{"formula": "orthorhombic AlMnZr", "sg": "Imma, #74", "xc": "r2SCAN meta-GGA", "volume [Å³/atom]": 17.4}
{"formula": "hexagonal Ta4UC5", "sg": "P63/mmc, #194", "xc": "r2SCAN meta-GGA", "volume [Å³/atom]": 11.8}
{"formula": "LaIr", "sg": "Fm-3m", "xc": "DFT (PBE)", "volume [Å³/atom]": 25.9}
{"formula": "orthorhombic Os3Mn", "sg": "Pmma, #51", "xc": "r2SCAN meta-GGA", "volume [Å³/atom]": 13.7}
{"formula": "tetragonal ZnCN2 (zinc carbodiimide)", "sg": "I-42d, #122", "xc": "r2SCAN meta-GGA", "volume [Å³/atom]": 13.1, "lab value": "volume 13.16 Å³/atom (293 K, diffraction)"}
{"formula": "monoclinic AlNaB2O5", "sg": "Cc, #9", "xc": "r2SCAN meta-GGA", "volume [Å³/atom]": 12.5}
{"formula": "orthorhombic AuRb3Si4", "sg": "Pmmn, #59", "xc": "r2SCAN+rVV10", "volume [Å³/atom]": 31.1}
{"formula": "rhombohedral PtFeF6", "sg": "R-3, #148", "xc": "r2SCAN+U", "volume [Å³/atom]": 12.7}
{"formula": "Li4Fe6O11", "sg": "C2", "xc": "r2SCAN meta-GGA", "volume [Å³/atom]": 11.6}
{"formula": "rhombohedral Sr2AsCl", "sg": "R-3m, #166", "xc": "HSEsol", "volume [Å³/atom]": 30.3}
{"formula": "tetragonal ZnLaSbO", "sg": "P4/nmm, #129", "xc": "DFT (PBE)", "volume [Å³/atom]": 21.8}
{"formula": "scheelite lutetium orthoniobate", "sg": "I41/a, #88", "xc": "DFT (PBE)", "volume [Å³/atom]": 12.2}
{"formula": "Pb(OH)3", "sg": "P3", "xc": "r2SCAN+rVV10", "volume [Å³/atom]": 10.6}
{"formula": "orthorhombic MnCuSbSe4", "sg": "P222, #16", "xc": "r2SCAN meta-GGA", "volume [Å³/atom]": 25.8}
{"formula": "tetragonal PdReTi2", "sg": "P4/mmm, #123", "xc": "DFT (PBE)", "volume [Å³/atom]": 15.5}
{"formula": "monoclinic V2Li4O7", "sg": "C2/m, #12", "xc": "DFT (PBE)", "volume [Å³/atom]": 13.9}
{"formula": "(C6O2Cl4)(Cl2)", "sg": "P21/c", "xc": "r2SCAN+D4", "volume [Å³/atom]": 18.2}
{"formula": "monoclinic Mn2Gd5O12", "sg": "C2/m, #12", "xc": "DFT (PBE)", "volume [Å³/atom]": 13.3}
{"formula": "orthorhombic BiAuLi2", "sg": "Cmcm, #63", "xc": "r2SCAN meta-GGA", "volume [Å³/atom]": 21.2, "lab value": "BiAuLi2 (F-43m): volume 18.38 Å³/atom (diffraction)"}
{"formula": "rhombohedral Ti2LiSe3", "sg": "R-3m, #166", "xc": "r2SCAN meta-GGA", "volume [Å³/atom]": 19.0}
{"formula": "orthorhombic KSbF6 (potassium antimony hexafluoride)", "sg": "Cmcm, #63", "xc": "DFT (PBE)", "volume [Å³/atom]": 27.4}
{"formula": "rhombohedral HfSeS", "sg": "R3m, #160", "xc": "r2SCAN meta-GGA", "volume [Å³/atom]": 25.7}
{"formula": "rhombohedral AlScMgO4", "sg": "R3m, #160", "xc": "HSE06 hybrid DFT", "volume [Å³/atom]": 10.7}
{"formula": "orthorhombic Pt7NiHo2", "sg": "Pmm2, #25", "xc": "r2SCAN meta-GGA", "volume [Å³/atom]": 16.3}